First-principles data

With PET-OMat-S (machine-learned potential), we obtain for rhombohedral ordered HgS0.2Te0.8 (R3m, no. 160) a Voigt–Reuss–Hill shear modulus of 13.54 GPa, a Hill Young's modulus E_H of 35.86 GPa, a C11 of 55.31 GPa, a C12 of 23.03 GPa, a C13 of 21.92 GPa and a C33 of 61.36 GPa.
Calculations on InGa2AlSb4 (P3m1) with DFT (PBEsol) (remark: doubtful) yield a Voigt–Reuss–Hill shear modulus of 23.62 GPa, a Hill Young's modulus E_H of 60.93 GPa, a C11 of 81.49 GPa, a C12 of 34.17 GPa, a C13 of 27.92 GPa and a C33 of 92.37 GPa.
With PET-OMat-S (machine-learned potential), we obtain for orthorhombic Ga2Al2P3N (Fmm2, no. 42) a Voigt–Reuss–Hill shear modulus of 54.91 GPa, a Hill Young's modulus E_H of 137.6 GPa, a max. Γ phonon freq. (computed cell) of 593.5 cm⁻¹ and an excess enthalpy over a mechanical mixture of P-4m2 GaAlP2 and P-4m2 GaAlN2 of 102.1 meV atom⁻¹.
With DFT-LDA, we obtain for rhombohedral ordered Mg0.2Zn0.8S (R3m, no. 160) a Voigt–Reuss–Hill shear modulus of 30.94 GPa, a Hill Young's modulus E_H of 82.26 GPa, a C11 of 131.5 GPa and a C12 of 58.50 GPa.
Calculations on cubic ordered Sn0.5Si0.5 (F-43m, no. 216) with DFT (PBEsol) yield a Voigt–Reuss–Hill shear modulus of 38.43 GPa, a Hill Young's modulus E_H of 95.60 GPa, a Poisson's ratio (Hill) of 0.244, a polycrystalline longitudinal elastic wave velocity v_l of 5.004 km/s, a shear sound speed (polycrystalline) of 2.913 km/s and an elastic-constant Debye temperature T_D of 321.1 K.
With PET-OMAD-S (machine-learned potential), we obtain for tetragonal ordered Hf0.5Ti0.5N (P4/nmm, no. 129) a Voigt–Reuss–Hill shear modulus of 148.8 GPa, a Hill Young's modulus E_H of 371.9 GPa, a C11 of 468.0 GPa, a C12 of 213.9 GPa, a C13 of 92.18 GPa and a C33 of 500.5 GPa.
With PBE+D3, we obtain for CsRbCaZnBr6 (F-43m) a Voigt–Reuss–Hill shear modulus of 14.35 GPa, a Hill Young's modulus E_H of 36.91 GPa and a max. Γ phonon freq. (computed cell) of 200.9 cm⁻¹.
With PET-OMat-S (machine-learned potential), we obtain for tetragonal ordered LiFeP0.5As0.5 (P4mm, no. 99) a Voigt–Reuss–Hill shear modulus of 38.98 GPa, a Hill Young's modulus E_H of 97.97 GPa, a C11 of 135.7 GPa, a C12 of 20.05 GPa, a C13 of 48.41 GPa and a C33 of 99.38 GPa.
Calculations on tetragonal HfTaNbC3 (I4mm, no. 107) with PET-MAD-S 1.6 (machine-learned potential) yield a Voigt–Reuss–Hill shear modulus of 163.8 GPa, a Hill Young's modulus E_H of 403.2 GPa, a C11 of 468.7 GPa, a C12 of 209.7 GPa, a C13 of 75.93 GPa and a C33 of 590.2 GPa.
With vdW-DF-cx, we obtain for rock-salt sodium fluoride (Fm-3m, no. 225) a Voigt–Reuss–Hill shear modulus of 29.83 GPa, a Hill Young's modulus E_H of 72.09 GPa, a C11 of 90.52 GPa, a C12 of 16.49 GPa, a C44 of 25.82 GPa and a Poisson's ratio (Hill) of 0.208. Experimentally, it has a shear modulus of 30.7 GPa, a Young's modulus of 76 GPa, a C11 of 97 GPa (NaCl type, single crystal, 300 K), a C12 of 24.6 GPa (at 300 K, on a single crystal), a C44 of 28.1 GPa (rocksalt) and a Poisson's ratio of 0.24 (cubic, polycrystal, 293 K).
With DFT (PBEsol), we obtain for Zn3SnTe4 (Pm-3m) a Voigt–Reuss–Hill shear modulus of 29.61 GPa, a Hill Young's modulus E_H of 76.12 GPa, a Poisson's ratio (Hill) of 0.285, a polycrystalline longitudinal elastic wave velocity v_l of 3.778 km/s, a shear sound speed (polycrystalline) of 2.071 km/s and an elastic-constant Debye temperature T_D of 235.7 K.
With PET-OMat-S (machine-learned potential), we obtain for MoSi2C3 (Imm2) a Voigt–Reuss–Hill shear modulus of 75.96 GPa, a Hill Young's modulus E_H of 202.1 GPa, a Poisson's ratio (Hill) of 0.330, a polycrystalline longitudinal elastic wave velocity v_l of 8.071 km/s, a shear sound speed (polycrystalline) of 4.064 km/s and an elastic-constant Debye temperature T_D of 604.2 K.
Calculations on tetragonal B8AsP3Sb4 (I-4m2, no. 119) with MACE-MPA-0 (machine-learned potential) yield a Voigt–Reuss–Hill shear modulus of 48.85 GPa, a Hill Young's modulus E_H of 130.4 GPa, a max. Γ phonon freq. (computed cell) of 506.6 cm⁻¹, an excess enthalpy over a mechanical mixture of P-4m2 B2AsSb and P-4m2 B2PSb of -2.518 meV atom⁻¹, a Poisson's ratio (Hill) of 0.335 and a H_V (empirical estimate) of 7.376 GPa.
Calculations on monoclinic zinc metastannate (ZnSnO3) (C2/m, no. 12) with rigid-ion Morse (force field) yield a Voigt–Reuss–Hill shear modulus of 76.44 GPa, a Hill Young's modulus E_H of 194.7 GPa, a Poisson's ratio (Hill) of 0.273, a polycrystalline longitudinal elastic wave velocity v_l of 6.346 km/s, a shear sound speed (polycrystalline) of 3.545 km/s and an elastic-constant Debye temperature T_D of 504.0 K.
Calculations on rhombohedral ScTaC2 (R-3m, no. 166) with PET-MAD-S 1.6 (machine-learned potential) yield a Voigt–Reuss–Hill shear modulus of 168.0 GPa, a Hill Young's modulus E_H of 401.5 GPa, a C11 of 439.2 GPa, a C12 of 104.3 GPa, a C13 of 112.7 GPa and a C33 of 436.8 GPa.
With PET-OMat-S (machine-learned potential), we obtain for hexagonal W3Ru3AlSi2 (P-62m, no. 189) a Voigt–Reuss–Hill shear modulus of 91.33 GPa, a Hill Young's modulus E_H of 242.7 GPa, a C11 of 385.1 GPa, a C12 of 168.1 GPa, a C13 of 185.7 GPa and a C33 of 292.0 GPa.
Calculations on trigonal In6Ga6S6Te5Se (P31m, no. 157) with PET-OMat-S+D3(BJ) (machine-learned potential) yield a Voigt–Reuss–Hill shear modulus of 13.07 GPa, a Hill Young's modulus E_H of 33.66 GPa, a max. Γ phonon freq. (computed cell) of 296.6 cm⁻¹ and an excess enthalpy over a mechanical mixture of P-6m2 InGaSSe and P-6m2 InGaSTe of -0.028 meV atom⁻¹.
With DFT (PBE), we obtain for cubic Ru4AlGe3 (Im-3m, no. 229) a Voigt–Reuss–Hill shear modulus of 78.08 GPa, a Hill Young's modulus E_H of 208.7 GPa, a max. Γ phonon freq. (computed cell) of 301.9 cm⁻¹, an excess enthalpy over a mechanical mixture of Pm-3m RuGe and Pm-3m RuAl of -20.89 meV atom⁻¹, a Poisson's ratio (Hill) of 0.336 and a polycrystalline longitudinal elastic wave velocity v_l of 5.689 km/s.
Calculations on Y2Al3GaN6 (P1) with PET-OMat-S (machine-learned potential) yield a Voigt–Reuss–Hill shear modulus of 74.86 GPa, a Hill Young's modulus E_H of 194.1 GPa, a max. Γ phonon freq. (computed cell) of 713.7 cm⁻¹, an excess enthalpy over a mechanical mixture of Cmc21 YAl2N3 and Cmc21 YGa2N3 of 0.563 meV atom⁻¹, a Poisson's ratio (Hill) of 0.296 and a polycrystalline longitudinal elastic wave velocity v_l of 7.624 km/s.
Calculations on LiNbO3-type magnesium titanate (R3c, no. 161) with rigid-ion Morse (force field) yield a Voigt–Reuss–Hill shear modulus of 103.7 GPa, a Hill Young's modulus E_H of 264.2 GPa, a C11 of 344.7 GPa, a C12 of 127.0 GPa, a C13 of 119.3 GPa and a C33 of 333.1 GPa.
With GFN1-xTB (tight binding), we obtain for monoclinic ordered Sn0.2Ge0.1Si0.7 (Cm, no. 8) a Voigt–Reuss–Hill shear modulus of 36.01 GPa, a Hill Young's modulus E_H of 94.06 GPa, a Poisson's ratio (Hill) of 0.306 and a H_V (empirical estimate) of 5.437 GPa.
With PET-OMat-S (machine-learned potential), we obtain for rhombohedral Ni6Al7In2 (R3, no. 146) a Voigt–Reuss–Hill shear modulus of 74.99 GPa, a Hill Young's modulus E_H of 187.1 GPa, a max. Γ phonon freq. (computed cell) of 370.5 cm⁻¹, an excess enthalpy over a mechanical mixture of P-3m1 Ni2In3 and P-3m1 Ni2Al3 of 23.62 meV atom⁻¹, a Poisson's ratio (Hill) of 0.247 and a polycrystalline longitudinal elastic wave velocity v_l of 6.207 km/s.
With SevenNet-0 (machine-learned potential), we obtain for trigonal ordered In0.5Ga0.5Sb (P3m1, no. 156) a Voigt–Reuss–Hill shear modulus of 12.53 GPa, a Hill Young's modulus E_H of 33.67 GPa, a C11 of 51.07 GPa, a C12 of 28.38 GPa, a C13 of 26.04 GPa and a C33 of 59.30 GPa.
Calculations on orthorhombic Ag2CuSn (Pmm2, no. 25) with MACE-MPA-0 (machine-learned potential) yield a Voigt–Reuss–Hill shear modulus of 19.81 GPa, a Hill Young's modulus E_H of 54.54 GPa and a Poisson's ratio (Hill) of 0.376.